First-principles data

At the DFT (PBEsol) level, trigonal Cd3Hg3S5Se (P3m1) ((0001) plane strained biaxially by -3%, remaining dimensions unchanged) shows an energy relative to the unstrained cell of 21.28 meV/atom and a mean in-plane stress, positive in tension of -4.475 GPa.
According to DFT-LDA, tetragonal Sr2TiSnO6 (P4/mmm) (remark: doubtful) has an electron effective mass of 0.61 m_e.
At the optB88-vdW level, trigonal Sc6TeSe5 (P3m1) shows a formation energy of -1.49 eV/atom.
As measured, SiSe2 (Ibam) has a = 5.76, b = 6.03, c = 9.76 Å (diffraction, on the paper's own axes). As measured, unstrained SiSe2 (Ibam) has a density of 3.65 g/cm³. According to PBE+D3(BJ), orthorhombic SiSe2 (Ibam) (biaxially strained by +0.75% in the (100) plane) has a lattice constant a of 5.833 Å, a lattice constant b of 9.537 Å, a lattice constant c of 5.882 Å, a density of 3.776 g/cm³, a mean distance to the nearest neighbour of 2.299 Å and a shortest distance from Si to its first shell of neighbours of 2.299 Å.
As measured, unstrained Ga (Cmce) has a band gap of 0 eV (a metal, no gap). At the DFT (PBE) level, Ga-I (biaxially strained by +2.4% in the (100) plane) shows a theoretical band gap of 0.00 eV.
According to DFT-LDA, trigonal InFeNAs (P3m1) has a density of states within about 0.2 eV of the Fermi level of 0.477 states/eV per atom.
According to HSE06@PBE, monoclinic Mg2CdZnO4 (Pm) (biaxially strained by +1.6% in the (001) plane) has a theoretical smallest direct gap of 2.651 eV.
According to DFT (PBEsol), monoclinic Ti5MoIr6 (Pm) (biaxially strained by +0.75% in the (010) plane) has a longest distance from Mo to its first shell of neighbours of 3.051 Å and a strain normal to the (010) plane of -0.656 %.
At the DFT (PBE) level, Y3CrB7 (Cmcm) shows a volume of 11.6 Å³/atom.
According to DFT (PBE), tetragonal GaPO4 (I-4) has a bulk modulus of 26 GPa.
At the PBEsol+D3(BJ) level, orthorhombic LiC (Immm) (biaxially strained by +3% in the (010) plane) shows a theoretical smallest direct gap of 3.172 eV.
At the PW91 level, monoclinic MgCdZn2Te4 (Cm) shows a hole mass (harmonic mean over directions) of 0.254 m_e.